At the HSE level, LaScIn$_2$N$_4$ in C2/m, No. 12 (same cell size and shape as YScIn$_2$N$_4$) shows a calculated band gap E$_g$ of 2.61 eV. At the DFT-LDA level, ScLiS$_2$ in P3m1, No. 156 (remark: doubtful: it includes the strain energy of another functional's geometry) shows a formation enthalpy of -1.89 eV/atom. At the HISS level, Ti$_2$Sn$_3$S$_{10}$ in P-3m1, No. 164 shows a calculated band gap E$_g$ of 1.64 eV. At the GGA-PBEsol level, Y$_2$Ni$_2$Cu in Immm, No. 71 shows a D$_{calc}$ of 6.902 g cm⁻³, an average distance from each atom to its closest neighbor of 2.578 Å, a lattice parameter a of 4.111 Å, a lattice constant b of 5.225 Å, a unit-cell edge length c of 8.037 Å and a mean bond length between the Ni site and its 10 nearest neighbours of 2.729 Å. According to HSE, CoNi$_2$Cu in P4/mmm, No. 123 (same cell size and shape as CoPt$_2$Cu) has a net magnetic moment μ of 0.99 μ_B/atom. According to HSE, Zr$_3$SiO$_8$ in I-42m, No. 121 (same cell size and shape as Zr$_3$GeO$_8$) has a calculated lowest direct bandgap of 5.729 eV. At the GGA-PBEsol level, Ag$_3$CuAl$_4$ in P4/mmm, No. 123 shows a cell volume per atom of 15.4 Å3/atom. According to r²SCAN, Cl6 Li2 Rb1 Y1 in #148 (+1.8% [0001]/[1-100] shear strain) (remark: without LO-TO splitting) has an ω$_{max}$(Γ) of 320 cm-1. According to TASK, ordered Zn$_{0.5}$Hg$_{0.5}$S in Pmn2$_1$, No. 31 (-1.5% biaxial strain parallel to (001)) has a calculated band gap E$_g$ of 1.71 eV. According to GW (G0W0@HSE06), wurtzite GaP in P6$_3$mc, No. 186 (-0.75% biaxial strain parallel to (11-20)) has a calculated lowest direct bandgap of 2.477 eV. In experiments on GaP (P63mc), the band gap is 2.19 eV (nanostructure, film, 10 K, photoluminescence excitation). According to r2SCAN+D3(BJ), BiSbTe$_2$S in P2/m, No. 10 has a D$_{calc}$ of 6.651 g cm⁻³, an average distance from each atom to its closest neighbor of 2.951 Å, a lattice parameter a of 7.294 Å, a lattice constant b of 4.201 Å, a unit-cell edge length c of 10.36 Å and a β (conventional cell) of 103.6 deg. At the r²SCAN level, BaMgAg2 in R-3m shows a formation enthalpy of -0.24 eV/atom. According to HSE, FeCu4S4 in I-42m (at 3 GPa) has a calculated band gap E$_g$ of 0.00 eV. According to GGA-PBEsol, MgCN$_2$ in R-3m, No. 166 (-0.8% uniaxial deformation along [11-20]) has a cell volume per atom of 10.8 Å3/atom. At the OFR2 level, Hf$_4$AgSnN$_2$ in P-6m2, No. 187 shows a formation enthalpy of -1.09 eV/atom. According to GGA-PBEsol, SrMgAgZn in R3m, No. 160 has a B$_0$ of 36 GPa.